With PBEsol+DMFT, we obtain for Na3Li3Zn2NiO6 in P31m a largest lasting moment of a d shell in the paramagnet of 1.901 μB and a largest instantaneous moment of a d shell of 1.929 μB.
With DFT-PBEsol, we obtain for In2PSb in P-1 a lattice constant a of 3.987 Å, a lattice constant b of 7.685 Å and a lattice constant c of 10.42 Å.
With revTPSS, we obtain for rubidium sodium silver antimonide (RbNaAgSb) in P21/m a calculated widest gap near the Fermi level of 0.657 eV and a calculated gap between filled and empty levels of 0.657 eV.
Calculations on intermetallic Sc3Ru4In in C2/m with DFT-HSE06 yield a volume of 16.2 Å³/atom.
With DFT-HSE06, we obtain for the (100) surface of BaTiRhP2 in I-4m2 (7.9 Å film) (remark: doubtful: it includes the strain energy of another functional's geometry) a surface energy of 1.34 J/m2.
Calculations on a (010)-oriented surface of iridium fluoride (IrF4) in Fdd2 (16.7 Å thick film) with DFT-r2SCAN yield a largest spin moment on one atom of 1.424 μB.
Calculations on an antimony atom occupying a sulfur lattice site (site 5 of 7) in HfSn3S7Se in Cm (sublattice concentration 1/14) with HSE06+D3(BJ) (remark: doubtful: it includes the strain energy of another functional's geometry) yield a substitution energy of 2.52 eV.
Calculations on intermetallic Nb3Cr in Fm-3m with HSE12s yield a density of states within about 0.4 eV of the Fermi level of 0.928 states/eV per atom.
Calculations on a ruthenium atom occupying an aluminum lattice site in D03-ordered Fe3Al (sublattice concentration 1/8) with DFT-PBEsol yield a lattice constant a of 5.665 Å, a mean distance from the doped site to its 8 nearest neighbours of 2.439 Å and a change in volume per atom of 0.254 %.
In the lab, MgWO4 (P2/c) shows an optical gap of 4.17 eV (at an unstated temperature, by ultraviolet–visible spectroscopy, on a sample made by solid-state reaction). With SOGGA11, we obtain for wolframite-type MgWO4 in P2/c a calculated widest gap near the Fermi level of 3.807 eV and a calculated gap between filled and empty levels of 3.807 eV.
With DFT-HSE06, we obtain for a (110)-oriented surface of strontium copper manganese selenide (SrCuMnSe3) in Cmcm (3.7 Å thick film) a largest spin moment on one atom of 4.250 μB.
Calculations on a (101)-oriented surface of intermetallic Ca5Zn4Ga in P4/mmm (14.2 Å thick film) with DFT-r2SCAN yield a work function of 3.20 eV.
With DFT-r2SCAN, we obtain for the (100) surface of Cs2AuH5 in I4mm (15.5 Å film) an electron affinity of 1.60 eV.
Calculations on a (10-10)-oriented surface of intermetallic Sc3RhNi2Sn3 in P-62m (12.6 Å thick film) with DFT-PBEsol yield a surface energy of 1.67 J/m2.
Calculations on a tin atom occupying a niobium lattice site in Cr3Si-type Nb3Si (sublattice concentration 1/24) with DFT-r2SCAN yield a substitution energy of 0.57 eV.
Calculations on a (11-20)-oriented surface of cesium actinium telluride (CsAcTe2) in R-3m (9.7 Å thick film) with DFT-HSE06 yield a surface energy of 0.41 J/m2.
With DFT-HSE06, we obtain for a neutral Ag vacancy in YPtAg2 in I4/mmm (36-atom cell, from the pure elements) (remark: doubtful: it includes the strain energy of another functional's geometry) a formation energy of 0.82 eV.
Calculations on the (110) surface of Pt2Ni3Al5 in P2/m (8.2 Å film) with DFT-HSE06 (remark: doubtful: it includes the strain energy of another functional's geometry) yield a surface energy of 1.93 J/m2.
Calculations on a (100)-oriented surface of rubidium potassium fluoride (Rb4KF5) in I4/mmm (5.9 Å thick film) with DFT-HSE06 yield an ionization energy of 6.56 eV.
With DFT-PBEsol, we obtain for a lithium atom occupying a copper lattice site in zirconium copper silicide (ZrCuSi) in Pnma (sublattice concentration 1/8) a density of states within about 0.4 eV of the Fermi level of 0.446 states/eV per atom.
With SCAN, we obtain for Sb substituting for Sn (next to 2 Ge, 1 Si and 1 Sn) in Sn3Ge4Si5 in Cm (1 in 6) (remark: doubtful: it includes the strain energy of another functional's geometry) a substitution energy of 0.58 eV.
With HSE03, we obtain for intermetallic Sr7CaRu4Ga4 in R3m a calculated band gap of 0.00 eV.
With DFT-HSE06, we obtain for intermetallic La3Rh2In3 in C2/m (remark: doubtful: it includes the strain energy of another functional's geometry) a formation energy of -0.85 eV/atom.
Calculations on a (001)-oriented surface of iron cobalt silicide (Fe5Co6Si) in Immm (5.9 Å thick film) with HSE12s yield a net magnetic moment of 2.18 μB/atom.